DFT results

crystal; symmetry; system; theory; calculated minimum direct energy gap [eV]; lab value
AsP; P2/m, monoclinic; 2D form, 2 monolayers; HSE06+D3(BJ); 1.561; bulk AsP (alloy, Cmce): band gap = 0.23 eV (FTIR absorption)
Al2Si2P3Br3; P31m; sheet, 1 layer; HSE06+D3; 3.391; -